Simulation summary

Compound  Space group  System  Theory  Calculated lowest direct band-gap energy E<sub>dir</sub> [eV]  experiment
Mg2Cd2ZnS5  Cm  (010) surface, 4.0 Å film  GGA-PBEsol  2.760  -
ScAgTe<sub>2</sub>  No. 164  (11-20) face, 10.4 Å thick layer  HSE  1.467  -
B1 NaH  -  -  r²SCAN  5.273  -
GeSi3  Pmmn  (001) surface, 21.9 Å film, hydrogen-capped  SCAN  1.012  -
Ba<sub>3</sub>GeO  No. 62  (100) face, 7.5 Å thick layer  r²SCAN  0.253  Ba3GeO (Pnma): optical gap 0.58 eV (at an unstated temperature, by diffuse reflectance, on a polycrystal)
Ca<sub>2</sub>BiF  No. 14  (001) face, 6.9 Å thick layer  HISS  1.671  -
MgPbSSe  No. 187  (11-20) face, 6.0 Å thick layer  HSE  1.179  -
ThTlTe<sub>2</sub>Br  No. 11  -  N12-SX  2.076  -